DFT results

Compound; Space group; Case; measured; Method; Remark; Result
SrZnSbF; P4/nmm, no. 129; neutral vacancy on the Sb sublattice, supercell size: 32 atoms; -; HSE; -; computed energy gap between occupied and unoccupied states 0.000 eV
GeSi2; Pmna, no. 53; -; -; N12; -; computed smallest direct gap 0.584 eV
Mg2Pd; I41/amd, no. 141; neutral vacancy on the Pd sublattice, supercell size: 48 atoms; -; HSE; -; average DOS within approximately ±0.4 eV of the Fermi level 0.340 states/eV per atom
Cs2Li2TiO4; P-1, no. 2; -; a = 5.826 Å (powder, Guinier-Simon X-ray diffraction, on the paper's own axes); r²SCAN; -; "lattice parameter a 5.796 Å; unit cell dimension b 5.904 Å; length of lattice vector c 9.384 Å"
L12 VCo3; -; Hf atom occupying a vanadium lattice site, 12.5% Hf doping; -; HISS; -; average DOS within approximately ±0.4 eV of the Fermi level 0.263 states/eV per atom
MgLaNi2Si2; P-3m1, no. 164; -; -; SevenNet-l3i5 (machine-learned potential); -; frequency of the lowest Γ-point optical mode (negative values denote imaginary frequencies) 95.41 cm^-1
MnIr2Ga; Fm-3m, no. 225; Cr atom occupying a Mn lattice site, 1 in every 8 substituted; -; r²SCAN; -; "average DOS within approximately ±0.4 eV of the Fermi level 0.446 states/eV per atom; spin polarization around the Fermi energy 83.14 %; net magnetic moment of the simulation cell (spin only) 31.81 Bohr magnetons; highest spin magnetic moment among all atomic sites 3.787 Bohr magnetons"
ZrCrB(001) slab; P4/nmm, no. 129; 13.4 Å thin film; -; GGA-PBEsol; -; average DOS within approximately ±0.2 eV of the Fermi level 0.743 states/eV per atom
LaTiGe; P4/nmm, no. 129; -; -; HSE; -; "average DOS within approximately ±0.2 eV of the Fermi level 0.628 states/eV per atom; spin polarization around the Fermi energy -27.29 %; highest spin magnetic moment among all atomic sites 0.880 Bohr magnetons"
Ti2MoAu(110) slab; P4/mmm, no. 123; 11.3 Å thin film; -; r²SCAN; -; E_surf 2.0 J/m2
Y2Co3Ge; P63/mmc, no. 194; neutral vacancy on the Ge sublattice, supercell size: 36 atoms; -; r2SCAN+rVV10; -; "average DOS within approximately ±0.4 eV of the Fermi level 0.717 states/eV per atom; spin polarization around the Fermi energy -36.12 %; net magnetic moment of the simulation cell (spin only) 19.65 Bohr magnetons; highest spin magnetic moment among all atomic sites 1.509 Bohr magnetons"
Cd3ZnS3Se; Cm, no. 8; Cu atom occupying a Zn lattice site, 1 in every 4 substituted; -; r²SCAN; -; substitution energy E_sub 1.9 eV
MgTaPt2(110) slab; P4/mmm, no. 123; 10.1 Å thin film; -; r²SCAN; -; E_surf 2.1 J/m2
Pd3Ag2Sn(001) slab; P2/m, no. 10; 13.9 Å thin film; -; GGA-PBEsol; -; E_surf 1.1 J/m2
TaVFe4; F-43m, no. 216; -; -; PBEsol+SOC; doubtful: the result may owe much to the strain of another method's geometry; highest spin magnetic moment among all atomic sites 1.625 Bohr magnetons
CoSb2O3Br2; P-1, no. 2; nanosheet, 1L; -; vdW-DF2; not the ground state; VBM depth below vacuum 5.8 eV
Zr2GaC; R3m; In substituting for Ga, 1 in 7; -; BEEF-vdW; -; average DOS within approximately ±0.4 eV of the Fermi level 0.439 states/eV per atom
PdAu4Ag3(100) slab; I4/mmm, no. 139; 4.0 Å thin film; -; HSE12s; -; computed Eg 0.0 eV
HfZr3N4; C2/m, no. 12; -; -; SevenNet-0 (machine-learned potential); -; "Hill-averaged shear modulus GH 98.35 GPa; Hill-averaged Young's modulus 262.5 GPa; Poisson's ratio (Hill) 0.335"
TlInSe; C2/m, no. 12; -; -; r²SCAN; -; ΔEf -0.4 eV/atom
Cu2Ag2Al3; P1; -; -; HSE; -; ΔEf -0.1 eV/atom
MgScCu2(10-10) slab; P63/mmc, no. 194; 3.8 Å thin film; -; GGA-PBEsol; -; electron work function 3.5 eV
Mg3Y3IrCuZn; P3, no. 143; neutral vacancy on the Mg sublattice, supercell size: 27 atoms; -; N12; -; average DOS within approximately ±0.4 eV of the Fermi level 0.777 states/eV per atom
RbNaPb2SbAs; Cm, no. 8; -; -; GGA-PBEsol; -; "transverse sound velocity vt of the polycrystalline aggregate 1.372 km/s; Debye characteristic temperature from elastic data 141.2 K"